Crystal	Symmetry	Case	expt.	Theory	Volume [Å³/atom]
PbFe2Ca3O9	P-3m1, #164	-	-	DFT (r2SCAN)	12.6
YTlGeCl6	P312	-	-	SevenNet-l3i5 (machine-learned potential)	32.7
CaRb2Br2I2	I4/mmm, #139	-	-	DFT-PBEsol	40.7
Al2Ga4N3As3	P-4m2, #115	-	-	DFT-PBEsol	16.1
CuRh2Hf	P4/mmm, #123	-	-	DFT (r2SCAN)	14.6
SnHgPb3S5	R3m, #160	-	-	r²SCAN-L	25.2
PbGa2Br6	R3, #146	-4.5% biaxial strain in the (0001) plane	-	rVV10	31.2
CoSrSi6	P4/mmm, #123	-	-	DFT-PBEsol	16.1
AlGa3PAs2Sb	P1	-	-	hybrid DFT (HSE06)	23.7
TaSb2N3	P4/mmm	-	-	DFT-PBEsol	14.3
RbLuO2	R-3m, #166	-	volume 15.98 Å³/atom (diffraction)	DFT-PBEsol	18.3
Ga7P2N3Sb2	R3m, #160	-	-	DFT (r2SCAN)	18.4
InV2Nb	P4/mmm, #123	-	-	HISS	16.2
CuW2Ta2	I4/mmm, #139	-	-	MS-B86bl	15.8
AgNi2VS4	P-42m	+1.2% uniaxial strain along [110]	-	MACE-MPA-0 (machine-learned potential)	21.1
ZnCd3O4	P-43m, #215	+0.5% biaxial strain in the (110) plane	-	DFT-PBEsol	14.9
ZnMnIn2F6	Fm-3m, #225	+2% biaxial strain in the (110) plane	-	LDA+U	14.0
GaCuLaCa	F-43m, #216	-	-	PET-OMat-S (machine-learned potential)	24.8
magnesium telluride	Pmmn, #59	-	MgTe (P63mc): volume 32.42 Å³/atom (diffraction)	SCAN+rVV10	35.3
IrMgNaH6	F-43m, #216	-	-	DFT (r2SCAN)	8.8
Cd3ZnSe4	Amm2, #38	-	-	Stillinger-Weber (force field)	28.9
zirconium digermanide	Cmcm, #63	-	volume 17.78 Å³/atom (diffraction)	SOGGA	17.5
ScAgNa2Cl6	R-3, #148	-	-	r²SCAN+D3(BJ)-ATM	24.0
2H-WS2	P63/mmc	-	volume 17.68 Å³/atom (diffraction)	PET-OMAD-S+D3(BJ) (machine-learned potential)	16.5